First-principles data

Q: What does rVV10 give for triclinic H<sub>3</sub>F<sub>2</sub> (space group #1) (external pressure of 3 GPa) (remark: without LO-TO splitting)?
A: The highest phonon wavenumber at q = 0 (without LO–TO splitting) is 4365 cm⁻¹.

Task: estimate the DFT-r2SCAN result for tetragonal SrCa<sub>2</sub>SnO (space group #123) (remark: without LO-TO splitting).
Answer: highest phonon wavenumber at q = 0 (without LO–TO splitting) 324 cm⁻¹

Task: estimate the PET-OMAD-S+D3(BJ) (machine-learned potential) result for monoclinic ScAlTe<sub>3</sub> (space group #11) (remark: without LO-TO splitting).
Answer: highest phonon wavenumber at q = 0 (without LO–TO splitting) 389 cm⁻¹

Q: What does BEEF-vdW give for LaMo5 (space group P4/mmm) (remark: without LO-TO splitting)?
A: The highest phonon wavenumber at q = 0 (without LO–TO splitting) is 238 cm⁻¹.

Q: What does optB88-vdW give for rhombohedral PtTe (space group #166) (+1.6% biaxial strain parallel to (0001)) (remark: without LO-TO splitting)?
A: The highest phonon wavenumber at q = 0 (without LO–TO splitting) is 161 cm⁻¹.
Experimentally, PtTe (R-3m) has a highest zone-centre phonon of 185.1 cm⁻¹ (film, Raman).

Q: What does PET-OMAD-S (machine-learned potential) give for rhombohedral RuPt<sub>2</sub>Al<sub>4</sub> (space group #166) (remark: without LO-TO splitting)?
A: The highest phonon wavenumber at q = 0 (without LO–TO splitting) is 351 cm⁻¹.

Q: What does DFT-r2SCAN give for rhombohedral AlB<sub>3</sub>N<sub>3</sub>As (space group #160) (remark: without LO-TO splitting)?
A: The highest phonon wavenumber at q = 0 (without LO–TO splitting) is 1165 cm⁻¹.

Task: estimate the DFT-r2SCAN result for tetragonal MgCu<sub>2</sub>GeTe<sub>4</sub> (space group #121) (external pressure of 2 GPa) (remark: without LO-TO splitting).
Answer: highest phonon wavenumber at q = 0 (without LO–TO splitting) 277 cm⁻¹

Task: estimate the MACE-MPA-0 (machine-learned potential) result for Cu2AsTe (space group P-6m2) (remark: without LO-TO splitting).
Answer: highest phonon wavenumber at q = 0 (without LO–TO splitting) 186 cm⁻¹

Q: What does HSE12 give for tetragonal CsNa<sub>4</sub>CuO<sub>2</sub>Se (space group #123) (remark: without LO-TO splitting)?
A: The highest phonon wavenumber at q = 0 (without LO–TO splitting) is 663 cm⁻¹.

Q: What does PET-OMat-S+D3(BJ) (machine-learned potential) give for In2Al2P3Sb (space group Pmm2) (remark: without LO-TO splitting)?
A: The highest phonon wavenumber at q = 0 (without LO–TO splitting) is 412 cm⁻¹.

Task: estimate the DFT-r2SCAN result for monoclinic In<sub>4</sub>SnO<sub>8</sub> (space group #12) (remark: without LO-TO splitting).
Answer: highest phonon wavenumber at q = 0 (without LO–TO splitting) 715 cm⁻¹

Q: What does rev-vdW-DF2 give for B1 ZrC (remark: without LO-TO splitting)?
A: The highest phonon wavenumber at q = 0 (without LO–TO splitting) is 430 cm⁻¹.
Measurements on ZrC (Fm-3m) find a zone-centre TO phonon of 13 THz, or 434 cm⁻¹ (zone-centre optical mode, TO and LO not distinguished).

Task: estimate the DFT-PBEsol result for trigonal In<sub>2</sub>GaAlN<sub>4</sub> (space group #156) (remark: without LO-TO splitting).
Answer: highest phonon wavenumber at q = 0 (without LO–TO splitting) 734 cm⁻¹

Q: What does DFT-r2SCAN give for orthorhombic HgBe<sub>3</sub>STe<sub>3</sub> (space group #38) (remark: without LO-TO splitting)?
A: The highest phonon wavenumber at q = 0 (without LO–TO splitting) is 525 cm⁻¹.

Q: What does SevenNet-0 (machine-learned potential) give for orthorhombic InAl<sub>3</sub>Sb<sub>2</sub>As<sub>2</sub> (space group #38) (remark: without LO-TO splitting)?
A: The highest phonon wavenumber at q = 0 (without LO–TO splitting) is 305 cm⁻¹.